First-principles data

When cesium hexabromoselenate [#225] is calculated with HSE06@PBE, the calculated band gap is 2.66 eV. When Pb$_2$SbNbO$_6$ [#38] is calculated with HSE06@PBE, the calculated band gap is 2.97 eV. When GaAlO3 (alloy, R-3c) is measured, the band gap is 6.45 eV (film, XPS energy-loss onset). When GaAlO$_3$ [#160] is calculated with TPSS, the calculated band gap is 2.69 eV. In experiments on unstrained MgO (rock salt, Fm-3m), the band gap is 7.83 eV. When wurtzite magnesium oxide [#186] (+3% biaxial strain in the (11-20) plane, other dimensions held) is calculated with GW (G0W0@PBE), the calculated band gap is 5.32 eV. We ran HSE06@PBE on silver orthoborate [#167] and found that its calculated band gap is 2.14 eV. We ran HSE06@PBE on an ultrathin sheet of Mo$_3$S$_5$Te and found that its calculated band gap is 2.09 eV. When W$_6$RhPt [#123] (-1% biaxial strain in the (001) plane) is calculated with LDA, the calculated band gap is 0.00 eV. When MgCuBi [#216] (on the lattice of MgNiBi) is calculated with GGA-PBE, the calculated band gap is 0.00 eV. When HfNbRe2 [C2/m] is calculated with GGA-PBEsol, the calculated band gap is 0.00 eV. We ran HSE06@PBE on GaBO2S [Ima2] and found that its calculated band gap is 2.69 eV. We ran GGA-PBEsol on Mg3ZnO4 [Pm-3m] (at 10 GPa) and found that its calculated band gap is 2.49 eV. We ran HSE06@PBE on cubic perovskite cesium niobate and found that its calculated band gap is 3.07 eV. We ran PW91 on Sn$_3$As$_4$ [#176] and found that its calculated band gap is 0.00 eV. Measurements on PbSnO3 (Fd-3m) find a band gap of 2.8 eV (powder, UV-vis diffuse reflectance). When lead metastannate [#99] is calculated with PW91, the calculated band gap is 1.54 eV. We ran LDA on Pt$_4$B$_3$ [#15] and found that its calculated band gap is 0.00 eV. When GaAlN$_2$ [#26] is calculated with HSE06@PBE, the calculated band gap is 4.31 eV. When Sc$_5$AlN$_6$ [#156] (on the lattice of In5AlN6) is calculated with HSE, the calculated band gap is 4.09 eV. When Cd$_3$ZnF$_8$ [#65] is calculated with GLLB-SC, the calculated band gap is 5.87 eV. We ran MS2 on Mg$_6$P$_3$As [#166] and found that its calculated band gap is 0.84 eV. When Ba$_2$HfZrO$_6$ [#166] (on the lattice of Pb2HfZrO6) is calculated with PBE0, the calculated band gap is 5.62 eV. We ran GGA-PBEsol on Fe$_2$SSe [#11] (-2% uniaxial strain along [100]) and found that its calculated band gap is 0.00 eV. We ran LDA on BaHfGeCl [#160] and found that its calculated band gap is 0.00 eV. We ran GGA-PBEsol on HfSnO$_4$ [#65] and found that its calculated band gap is 2.04 eV. When Hg$_2$ZnTe$_3$ [#5] (-1% biaxial strain in the (001) plane) is calculated with GLLB-SC, the calculated band gap is 1.04 eV. In experiments on unstrained ZnS (zincblende, F-43m), the band gap is 3.54 eV (300 K, direct). When cubic zinc sulphide (-3.6% biaxial strain in the (001) plane) is calculated with r²SCAN, the calculated band gap is 2.74 eV. We ran LDA+U on NiAs2O6 [P-31m] (-1% biaxial strain in the (0001) plane) and found that its calculated band gap is 2.29 eV. We ran HSE on a sheet of HfTiAs2Br2 and found that its calculated band gap is 2.04 eV. We ran HSE06@PBE on K$_2$BaMgP$_2$O$_8$ [#164] and found that its calculated band gap is 7.32 eV. Experiment gives unstrained BiSbSe2Te (alloy, R-3m) a band gap of 0.26 eV (5 K, onset of infrared transmittance). We ran PBE+D3(BJ) on BiSbSe$_2$Te [#12] (-3% uniaxial strain along [001], other dimensions held) (remark: doubtful: the gap is so narrow that the bands may be crossed or inverted) and found that its calculated band gap is 0.10 eV. We ran SCAN on Si$_3$Se$_2$O$_4$ [#5] and found that its calculated band gap is 3.03 eV. We ran HSE on ScAlN$_2$ [#33] (-2.25% biaxial strain in the (100) plane) and found that its calculated band gap is 3.42 eV. We ran r²SCAN on O3-sodium chromite [#166] (on the lattice of NaNiO2) and found that its calculated band gap is 2.28 eV.